crystal, symmetry, case, measured, method, calculated bandgap [eV]
Sc2AlBiO6, R3, -, -, DFT-LDA, 2.70
rutile (titania), -, under biaxial strain of -1.5% in the (100) plane, "unstrained TiO2 (rutile, P42/mnm): band gap = 3.0 eV (direct)", DFT-LDA, 1.90
Zr2Fe4SnC, P4/mmm, lattice parameters set to Ti2Fe4SnC values, -, DFT (PBEsol), 0.00
CuSn4As3, P-6m2, -, -, PBE+D3(BJ), 0.00
ordered CdSe0.5Te0.5, P-4m2, -, -, HSE06@PBE, 1.24
MgGe2O3, P4mm, -, -, HSE06@PBE, 1.83
hafnium orthosilicate, Cmmm, sheared by +1.5% between the [010] and [100] axes, unstrained HfSiO4 (amorphous): band gap = 6.0 eV, SCAN, 2.43
cubic calcium zirconium oxide, Pm-3m, -, -, GW (G0W0@PBEsol), 5.04
Mg2ZnO3, I4/mmm, under biaxial strain of +1.6% in the (001) plane, -, PBE0@PBE, 5.02
MoSSe, P3m1, -, "MoSSe (P3m1): band gap = 1.96 eV (film, 1 layer, 13 K, scanning tunnelling spectroscopy)", HSE06@PBE, 0.98
CsLuScCAs, Pmm2, -, -, B3LYP, 1.71
defect chalcopyrite zinc gallium selenide, -, -, "band gap = 2.2 eV (defect chalcopyrite, 298 K, approximate)", HSE06@PBE, 2.42
Zr3SnO8, Immm, -, -, HSE06 hybrid DFT, 4.24
TiTaNb3Ru5, Pm, -, -, DFT (PBEsol), 0.00
MnFeCo6, P4/mmm, under uniaxial strain of -0.8% in the [110] direction, -, DFT-LDA, 0.00
cubic PTO, -, initial space group: Pm-3m, -, DFT (PBEsol), 1.56